| Compound | Symmetry | Theory | Result |
|---|---|---|---|
| orthorhombic GeNCl | Pca21 | a fit to the RPA's screening (on r2SCAN's bands) | inverse screening length 1.28 Å⁻¹ |
| monoclinic ZrSmF7 | P21 | the Hubbard-I limit (on PBEsol, with multiplets scaled to measurement) | f-ion oxidation state (Hubbard-I) 3; valence-band-to-f charge-transfer energy in the Hubbard-I approximation 6.3 eV |
| trigonal PtOsNp | P3m1 | PBE | largest atom-resolved magnetic moment 3.64 Bohr magnetons; magnetic polarization J 0.78 T; modulus of the electron spin polarization P(EF) 70 %; min(E_non-FM) − EFM 42 meV per magnetic atom |
| KBaLu(BO3)2 | R3m | r2SCAN | volume 13.4 Å³ per atom |